Calculated properties

With PBEsol+SOC, we obtain for F6HgIr (R-3) (remark: doubtful: the run may have ended in a false, metastable or unconverged electronic or spin state) a magnetic moment per atom of 0.00 Bohr magnetons per atom.

With mBEEF, we obtain for Fe4O13Sb5 (P-1) (in the unit cell of Fe4As5O13) a magnetic moment per atom of 0.86 Bohr magnetons per atom.

Calculations on L21 AlCo2Zr with OFR2 yield a magnetic moment per atom of 0.25 Bohr magnetons per atom. In the lab, AlCo2Zr (Fm-3m) shows a saturation moment per atom of 0.1975 μB.

With r²SCAN, we obtain for CrCu3 (Pmmn) ((001) in-plane biaxial strain of -1%) a magnetic moment per atom of 0.00 Bohr magnetons per atom.

With LDA, we obtain for FeKSe2 (C2/c) a magnetic moment per atom of 0.00 Bohr magnetons per atom.

With PBEsol, we obtain for Fe2Pt2Ni3 (Cmmm) (+1% uniaxial strain along [100], other dimensions held) a magnetic moment per atom of 1.15 Bohr magnetons per atom.

With r²SCAN, we obtain for plutonium diselenide (PuSe2) (P4/nmm) ((001) in-plane biaxial strain of +1%) a magnetic moment per atom of 1.63 Bohr magnetons per atom.

Calculations on NpO2F2 (R-3m) with LDA+U yield a magnetic moment per atom of 0.20 Bohr magnetons per atom.

With PBEsol, we obtain for O6RbSbV2 (I-42m) a magnetic moment per atom of 0.05 Bohr magnetons per atom.

Calculations on CrNi2Rh (F222) with LAK yield a magnetic moment per atom of 0.28 Bohr magnetons per atom.

Calculations on vanadium ditelluride (VTe2) (R3m) (at 1 gigapascals) with LDA (remark: doubtful: differences from other cells or methods may come from unequal k-meshes, smearings or other settings) yield a magnetic moment per atom of 0.19 Bohr magnetons per atom.

Calculations on Co2CrNPd (P4/mmm) (ε_[001] = +0.8%, uniaxial) with r²SCAN yield a magnetic moment per atom of 1.29 Bohr magnetons per atom.

Calculations on Ni5Pt7 (Pmm2) (+2% (010) biaxial strain, out-of-plane dimension fixed) with r²SCAN yield a magnetic moment per atom of 0.55 Bohr magnetons per atom.

Calculations on Ga4Mn (Im-3m) ((110) in-plane biaxial strain of +1%) with LDA (remark: not the ground state) yield a magnetic moment per atom of 0.05 Bohr magnetons per atom.

Calculations on Fe3Ni (P4/mmm) with PBEsol yield a magnetic moment per atom of 2.07 Bohr magnetons per atom.

With HSE06, we obtain for Cl5MoORb2 (I4mm) (in the unit cell of K2MoOCl5) a magnetic moment per atom of 0.11 Bohr magnetons per atom.

With PBEsol, we obtain for AlB2-type CrB2 (P6/mmm) a magnetic moment per atom of 0.00 Bohr magnetons per atom.

With LMBJ, we obtain for SrMn2F6 (P-31m) a magnetic moment per atom of 1.11 Bohr magnetons per atom.

With optB86b-vdW, we obtain for AlMn2Pb (P4/mmm) (in the unit cell of Mn2GaAl) a magnetic moment per atom of 0.63 Bohr magnetons per atom.

Calculations on LaMn2GeSi (I4mm) (+0.5% biaxial strain in the (001) plane) with PBEsol yield a magnetic moment per atom of 0.71 Bohr magnetons per atom.

Calculations on O6Rh2Sr (P-31m) with LDA yield a magnetic moment per atom of 0.00 Bohr magnetons per atom.

With r²SCAN, we obtain for BaF6Mn2 (P-31m) (uud spin arrangement) a magnetic moment per atom of 0.37 Bohr magnetons per atom.

With r2SCAN+rVV10, we obtain for PtSe10V2Zr2 (P3m1) a magnetic moment per atom of 0.15 Bohr magnetons per atom.

Calculations on Cs2F5Mn (P4/mmm) (+1.5% (001) biaxial strain, out-of-plane dimension fixed) with LDA (remark: not the ground state) yield a magnetic moment per atom of 0.50 Bohr magnetons per atom.